V2PdLi (#123) was studied in r2SCAN, where its density equals 6.796 g cm⁻³, its nearest-neighbor distance averaged over all atoms equals 2.437 Å, its lattice parameter a equals 3.446 Å, its lattice parameter c equals 4.428 Å and its mean distance d_avg of the 12 nearest atoms from the Li site equals 2.683 Å.
Within MACE-MPA-0 (machine-learned potential), Mg2Cd2S3Se (Pmm2) (remark: without LO-TO splitting) is found to have a highest phonon wavenumber at q = 0 (without LO–TO splitting) of 309 cm^-1.
Within r2SCAN, ordered Cs0.25Rb0.75GdSe2 (#166) is found to have a magnetization M of 1.75 μB per atom.
Within HSE06+D3(BJ), C4H5N3O2 (#1) (pressurized to 4.5 GPa) (remark: without LO-TO splitting) is found to have a highest phonon wavenumber at q = 0 (without LO–TO splitting) of 3297 cm^-1.
Within r2SCAN, TaMn2Ga (P4/mmm) (+3.6% biaxial strain in the (001) plane) (remark: doubtful: the cells may be in different spin or electronic states, so their differences needn't come from the stated change) is found to have a maximum site-projected spin moment of 2.753 μ_B, a strain-induced change in total energy of -6.978 meV atom⁻¹ and a mean biaxial stress (tension positive) of -0.080 GPa.
Within HSE12s, Ta4RhAl (#97) is found to have a calculated band-gap energy of 0.00 eV.
In6GaP6Sb (#160) was studied in PBEsol, where its average volume per atom equals 25.8 Å³/atom.
Ca4AuCu3 (#25) was studied in MS0, where its density of electronic states g(E) within roughly 0.2 eV on either side of the Fermi level equals 0.537 states/eV per atom.
Within HSE06, PbZn4Se5 (I-4m2) is found to have a lattice parameter a of 4.113 Å, a lattice parameter c of 30.58 Å, a density of 5.545 g cm⁻³ and a nearest-neighbor distance averaged over all atoms of 2.527 Å.
rock-salt TaC (Fm-3m) (+1.6% biaxial strain in the (001) plane) was studied in r2SCAN (remark: doubtful), where its strain-induced change in total energy equals 14.41 meV atom⁻¹.
Within r2SCAN, In (indium) (#139) is found to have an average volume per atom of 26.3 Å³/atom. In experiments on it, the volume is 26.14 Å³/atom (diffraction).
orthorhombic zinc germanium nitride (+2.25% strain along the [100] axis, no transverse cell relaxation) was studied in r2SCAN, where its electron effective mass equals 0.18 mₑ.
Within GAM, K5PdAgO2 (#123) is found to have a lowest optical-branch frequency at the BZ center (negative for an imaginary mode) of 45.05 cm^-1.
AsS2 (#5) was studied in HSE06+D3, where its calculated lowest direct band-gap energy E_dir equals 3.111 eV.
C6H6N4O2 (#2) was studied in HSE06+D3, where its lattice parameter a equals 5.023 Å, its lattice constant b equals 7.029 Å, its lattice parameter c equals 10.09 Å, its density equals 1.663 g cm⁻³, its nearest-neighbor distance averaged over all atoms equals 1.150 Å and its shortest N nearest-neighbour distance equals 1.011 Å. In experiments on it, a = 5.025, b = 7.098, c = 10.12 Å (single crystal, 153 K, single-crystal diffraction, on the paper's own axes).
Ti3Pt4Bi4 (I-42m) was studied in LDA (remark: doubtful: it includes the strain energy of another functional's geometry), where its formation energy per atom equals -0.41 eV/atom.